DFT results

When CrAlO2Cl2 [Pmm2, no. 25] (under uniaxial strain of -1.5% in the [010] direction) is calculated with SCAN, the orientationally averaged effective hole mass (harmonic average) is 1.159 m₀ and the largest local spin magnetic moment μ_spin is 2.724 μ_B.

When MnPtCo6 [P4/mmm, no. 123] (in the unit cell of MnFeCo6) is calculated with LDA (remark: doubtful), the N(E) within ~0.2 eV of EF is 1.607 states/eV per atom and the largest local spin magnetic moment μ_spin is 0.664 μ_B.

We ran r2SCAN+D3(BJ)-ATM on ordered Mg0.5Zn0.5O [P-3m1, no. 164] (under uniaxial strain of +1.2% in the [11-20] direction) and found that its theoretical lowest direct band-gap energy E_dir is 2.615 eV. In the lab, Mg0.5Zn0.5O (alloy, P63mc) shows a band gap of 4.5 eV (film).

When GeTaCSn [P3m1] is calculated with rev-vdW-DF2, the N(E) within ~0.2 eV of EF is 0.491 states/eV per atom.

When ordered InSe0.5S0.5 [P-3m1, no. 164] is calculated with MACE-MPA-0+D3(BJ) (machine-learned potential), the E_form is -0.6 eV/atom.

We ran GGA-PBE on cupric oxide [P6_3mc, no. 186] and found that its average volume per atom is 12 Å^3/atom. In the lab, CuO (C2/c) shows a volume of 10.13 Å³/atom (diffraction).

We ran GGA-PBE on NaCuCr2F8 [Immm, no. 71] and found that its largest local spin magnetic moment μ_spin is 2.873 μ_B.

When Ba2SrTi3O9 [Cmmm] (+1.2% uniaxial strain along [100]) is calculated with AM05, the average electron effective mass is 0.56 m₀.

We ran HSE06@PBE on hexagonal lithium iodide and found that its theoretical bandgap is 5.2 eV. In the lab, LiI (P63mc) shows an optical gap of 6.12 eV (film, exciton spectrum).

When cubic potassium niobate (biaxially strained by +2.25% in the (001) plane) is calculated with CHGNet 0.3.0 (machine-learned potential), the energy relative to the unstrained structure is 15.60 meV/atom and the direction-averaged in-plane stress σip (positive for tension) is 8.070 GPa.

We ran GGA-PBE on cubic barium zirconate [Pm-3m, no. 221] (+2.25% strain along the [001] axis, no transverse cell relaxation) and found that its average electron effective mass is 0.51 m₀.

When hafnium silicate [I4_1/amd, no. 141] (sheared by +2.25% between the [100] and [001] axes) is calculated with GGA-PBE (remark: without LO-TO splitting), the highest phonon wavenumber at q = 0 (without LO–TO splitting) is 980 cm^-1. When unstrained HfSiO4 (I41/amd) is measured, the highest zone-centre phonon is 1022 cm⁻¹ (powder, Raman spectroscopy).